DFT results

Q: What does PET-OMat-S (machine-learned potential) give for PdPt3Si4 (space group Pm)?
A: The volume is 15 Å³/atom.

Task: estimate the PET-OMat-S (machine-learned potential) result for Ga2InSc2N5 (space group R-3m).
Answer: volume 11 Å³/atom

Task: estimate the PBE result for VTaN2 (space group P-6) (-0.75% uniaxial strain parallel to [1-100]).
Answer: volume 10 Å³/atom

Measurements on SnPbO3 (Fd-3m) find a volume of 15.39 Å³/atom (diffraction).
Q: What does PBEsol give for cubic perovskite SnPbO3 (space group Pm-3m)?
A: The volume is 14 Å³/atom.

Q: What does r2SCAN give for Bi8AuPd (space group C222) ((100) biaxial strain, ε = -3%)?
A: The volume is 28 Å³/atom.

Q: What does PET-OMAD-S (machine-learned potential) give for AuCu3Ge4 (space group P2/m)?
A: The volume is 16 Å³/atom.

Task: estimate the PBE+D3(BJ) result for MoWSSe3 (space group Cm).
Answer: volume 19 Å³/atom

As measured, CaF2 (Fm-3m) has a volume of 13.58 Å³/atom (diffraction).
Q: What does LDA give for fluorite CaF2?
A: The volume is 13 Å³/atom.

Task: estimate the r2SCAN result for SnSiC2 (space group P3m1).
Answer: volume 13 Å³/atom

Task: estimate the MEAM (force field) result for MnFeCo3Ni3 (space group R-3m) (-0.8% biaxial strain in the (0001) plane).
Answer: volume 11 Å³/atom

Task: estimate the PBE+D3(BJ) result for Ta2SSe3 (space group P3m1).
Answer: volume 20 Å³/atom

Q: What does LDA give for SnSi7 (space group Amm2)?
A: The volume is 21 Å³/atom.

Q: What does SevenNet-l3i5 (machine-learned potential) give for Cu2InGaS4 (space group I-4)?
A: The volume is 20 Å³/atom.

Q: What does SCAN give for Mo3W (space group P2/m)?
A: The volume is 16 Å³/atom.

Task: estimate the PBE+D3(BJ) result for Re4Se3Te5 (space group Pm).
Answer: volume 22 Å³/atom

Task: estimate the Stillinger-Weber (force field) result for Zn2SeTe (space group P3m1).
Answer: volume 26 Å³/atom

Q: What does PBE give for Nb2Ta2CN3 (space group P-6m2) ((0001) biaxial strain, ε = +0.8%)?
A: The volume is 11 Å³/atom.

Q: What does PET-OMat-S+D3(BJ) (machine-learned potential) give for Tl4Ga4SSe7 (space group Pm) (+3% biaxial strain in the (001) plane)?
A: The volume is 28 Å³/atom.

In the lab, CrCoO4 (Cmcm) shows a volume of 11.92 Å³/atom (diffraction).
Task: estimate the PBEsol result for CrCoO4 (space group Cmcm).
Answer: volume 10 Å³/atom

Task: estimate the EAM (force field) result for Pd3Fe (space group C2/m).
Answer: volume 14 Å³/atom

Q: What does PET-OMat-S (machine-learned potential) give for TaWRh6 (space group P4/mmm)?
A: The volume is 15 Å³/atom.

Q: What does PBE give for HfAl2BaO6 (space group P4/mmm)?
A: The volume is 11 Å³/atom.

In experiments on InP (F-43m), the volume is 25.03 Å³/atom (diffraction).
Q: What does LDA give for wurtzite InP (space group P63mc)?
A: The volume is 25 Å³/atom.

In experiments on SiO2 (P3221), the volume is 12.56 Å³/atom (diffraction).
Task: estimate the non-SCC DFTB (tight binding) result for alpha-quartz SiO2 (space group P3221).
Answer: volume 12 Å³/atom

Task: estimate the optB88-vdW result for pyrite-type CdS2 (space group Pa-3) (+1% uniaxial strain along [111]).
Answer: volume 22 Å³/atom

Q: What does PBEsol give for Al12W (space group Im-3)?
A: The volume is 16 Å³/atom.

Experiment gives SnFe2Ti (Fm-3m) a volume of 14.01 Å³/atom (diffraction).
Task: estimate the PBEsol result for Heusler SnFe2Ti.
Answer: volume 13 Å³/atom

Task: estimate the MACE-MPA-0 (machine-learned potential) result for Sr3Ti2SnO9 (space group P4/mmm) (-2.4% uniaxial strain along [001]).
Answer: volume 13 Å³/atom

Task: estimate the PET-MAD-S 1.6 (machine-learned potential) result for Sn3GeSi2N8 (space group Pm) (at 4 GPa).
Answer: volume 13 Å³/atom

Task: estimate the r2SCAN+SOC result for Tl2BC2 (space group I4/mmm).
Answer: volume 15 Å³/atom

Q: What does GFN1-xTB (tight binding) give for Ge7Si3 (space group R3m) (+4.5% uniaxial strain parallel to [0001])?
A: The volume is 24 Å³/atom.

Task: estimate the r2SCAN result for H2MnFeO4 (space group Pmc21) (under an applied pressure of 2 GPa).
Answer: volume 8 Å³/atom